Pb2CuO3 (space group Immm) was studied in DFT-PBEsol, where its density of electronic states g(E) within roughly 0.2 eV on either side of the Fermi level equals 0.143 states/eV per atom.

B6Co12Y (space group R-3m) was studied in DFT-PBE, where its largest local magnetic moment (spin contribution) equals 0.910 Bohr magnetons. Experiment gives it an ordered moment of 0.44 μB (for Co, mean over Co sites).

AlO3Sc (space group P3m1) was studied in DFT-PBEsol (remark: doubtful), where its hole eff. mass (directional harmonic avg.) equals 2.703 m₀.

CoPd (space group R-3m) (uniaxial [0001] strain of +2%) was studied in LAK, where its density of electronic states g(E) within roughly 0.2 eV on either side of the Fermi level equals 0.993 states/eV per atom, its ⟨vF⟩ equals 3.977 10⁵ m/s, its spin polarization near EF equals -75.89 % and its largest local magnetic moment (spin contribution) equals 2.137 Bohr magnetons. When unstrained CoPd (phase not stated) is measured, the ordered moment is 2 μB (for Co, neutron diffraction).

Within DFT-PBE, InMnNi2 (space group P42/mmc) is found to have a magnetic moment per atom of 1.12 Bohr magnetons per atom. Experiment gives InMnNi2 (Fm-3m) a saturation moment per atom of 1.143 μB (low-temperature magnetization).

C3GePb3Sn (space group R3m) was studied in DFT-PBE, where its volume per atom equals 22.2 A^3/atom.

Within r²SCAN+D3(BJ)-ATM, WMo3S8 (space group Cm) is found to have a volume per atom of 18.1 A^3/atom.

ferroelectric lithium tantalate (space group R3c) (-0.5% equibiaxial strain in (0001)) was studied in DFT-PBE, where its electron effective mass m* equals 1.01 m₀.

HfO6SnSr2 (space group I4/m) was studied in DFT-PBEsol, where its electron effective mass m* equals 0.38 m₀.

Within MACE-MPA-0 (machine-learned potential), indium phosphide (space group P63mc) (using the InAs cell parameters) is found to have a G_VRH of 25.57 GPa, a modulus of elasticity (Hill average) of 62.99 GPa, a stiffness matrix element C11 of 73.32 GPa, a stiffness matrix element C12 of 25.69 GPa, a stiffness matrix element C13 of 16.99 GPa and a stiffness matrix element C33 of 86.13 GPa. Measurements on unstrained InP (F-43m) find a shear modulus of 34 GPa. Measurements on unstrained InP (zincblende, F-43m) find a Young's modulus of 92 GPa (single crystal, 300 K, any direction within (111) plane, derived from measured elastic constants, ultrasound velocity).

Within DFT-PBEsol, HfO4Sn (space group Pmmm) is found to have a hole eff. mass (directional harmonic avg.) of 1.653 m₀.

CNZr2 (space group Pm) was studied in DFT (r2SCAN), where its density of electronic states g(E) within roughly 0.4 eV on either side of the Fermi level equals 0.331 states/eV per atom.

Be2CLi2S (space group P4mm) was studied in RPBE, where its average high-frequency dielectric constant equals 6.902.

ordered Ga0.25Al0.75As (space group Amm2) (uniaxial [100] strain of +3%) was studied in GW (G0W0 from PBE), where its computed band gap Eg equals 1.64 eV. In the lab, unstrained Ga0.25Al0.75As (alloy, F-43m) shows a band gap of 2.0 eV (300 K, indirect, Schottky barrier photoresponse).

MnP-type CrP (space group Pnma) was studied in DFT-PBEsol, where its density equals 5.874 g/cm³, its mean NN distance equals 2.284 Å, its lattice parameter a equals 5.281 Å, its b-axis length equals 3.017 Å, its c equals 5.889 Å and its average Cr-site bond length (6 nearest neighbors) equals 2.334 Å. As measured, it has a density of 5.46 g/cm³ (MnP type, powder, direct density measurement) and a = 5.36, b = 3.11, c = 6.02 Å (on the paper's own axes).

Pb2BiNbO6 (space group Amm2) was studied in SevenNet-0+D3(BJ) (machine-learned potential), where its volume per atom equals 17.1 A^3/atom.

hcp platinum (space group P63/mmc) was studied in DFT (r2SCAN), where its density of electronic states g(E) within roughly 0.2 eV on either side of the Fermi level equals 1.541 states/eV per atom and its ⟨vF⟩ equals 3.901 10⁵ m/s.

Li2RhIn (space group F-43m) (at 5 GPa) was studied in PET-OMat-S (machine-learned potential), where its volume per atom equals 14.8 A^3/atom.

Within DFT (LDA), 2H-WSe2 (space group P63/mmc) (-0.75% biaxial strain in the (0001) plane) is found to have an electron effective mass m* of 0.43 m₀.

Au8Ca3 (space group Im-3m) (at 3 GPa) was studied in DFT (r2SCAN), where its volume per atom equals 21.5 A^3/atom.

cubic double perovskite strontium gallium tantalate (+3% equibiaxial strain in (110)) was studied in PET-OMat-S (machine-learned potential), where its volume per atom equals 13.2 A^3/atom. As measured, unstrained Sr2GaTaO6 (I4/m) has a volume of 12.27 Å³/atom (298 K, diffraction).

ordered Hf0.5Zr0.5N (space group P4/mmm) was studied in DFT (r2SCAN) (remark: without LO-TO splitting), where its ω_max(Γ) equals 516 cm-1.

sodium iron trifluoride (space group Cmcm) was studied in DFT-PBE, where its lattice parameter a equals 3.128 Å, its b-axis length equals 10.45 Å, its c equals 7.472 Å, its density equals 3.694 g/cm³ and its mean NN distance equals 2.139 Å. Experiment gives it a = 3.138, b = 10.209, c = 7.459 Å (300 K, diffraction, on the paper's own axes).

ordered LiTa0.5Nb0.5O3 (space group R3) (+2% equibiaxial strain in (0001)) was studied in SevenNet-l3i5 (machine-learned potential), where its strain energy equals 5.416 meV atom⁻¹ and its average in-plane stress (tensile positive) equals 3.806 GPa.